| compound | symmetry | observed | method | formation energy [eV/atom] |
|---|---|---|---|---|
| tetragonal rhodium orthovanadate | No. 78 | - | r2SCAN+U | -1.77 |
| rhombohedral Mn2Ga3CrO8 | No. 166 | - | r2SCAN+U | -2.21 |
| monoclinic NbVO5 | No. 14 | - | r2SCAN+U | -2.68 |
| Cs2Lu4Ga4Hf4O21 | P3 | - | r2SCANh | -3.08 |
| hexagonal La2IrSi3 | No. 191 | - | r2SCAN | -0.99 |
| tetragonal bismuth pyrotitanate | No. 92 | - | r2SCANh | -2.40 |
| RaPtH3 | I4/mmm | - | r2SCAN+rVV10 | -0.61 |
| hexagonal AlNbO3 | No. 187 | - | r2SCAN+rVV10 | -2.98 |
| cubic Cs3BiTe3 | No. 198 | - | r2SCAN+rVV10 | -0.99 |
| orthorhombic CaCu4Au | No. 65 | - | r2SCAN | -0.25 |
| orthorhombic ZnPt3O7 | No. 62 | - | r2SCAN | -0.76 |
| Cs4Fe2Ga3Cr3O16 | P-4 | - | r2SCAN+U | -1.91 |
| rhombohedral BaEuF4 | No. 166 | - | r2SCAN | -4.12 |
| monoclinic Cs4Cu2HgO4 | No. 12 | - | r2SCAN+U | -1.13 |
| rhombohedral Mg3NiSi2O8 | No. 166 | - | r2SCAN+U | -2.85 |
| triclinic Bi8Zr3Ti5O28 | No. 1 | - | r2SCANh | -2.48 |
| NaGa3SnP4 | P3m1 | - | HSE06 | -0.44 |
| triclinic metaboric acid | No. 1 | HBO2 (phase not stated): formation enthalpy = -794.25 kJ/mol (298.15 K) | r2SCAN | -1.95 |
| Co8Pt | I4/mmm | - | r2SCAN | -0.02 |
| orthoferrite samarium ferrite | No. 62 | formation enthalpy = -1355 kJ/mol (298.15 K, solid-state electrochemical cells and DSC) | r2SCAN+U | -2.84 |
| tetragonal dititanium carbide | No. 136 | - | r2SCAN | -0.73 |
| orthorhombic Au6Ge5S9 | No. 17 | - | r2SCAN+rVV10 | -0.18 |
| hexagonal BaGa2SnO6 | No. 176 | - | HSE06 | -2.09 |
| columbite calcium metaniobate | - | formation enthalpy = -2675.2 kJ/mol (298 K) | r2SCAN | -3.13 |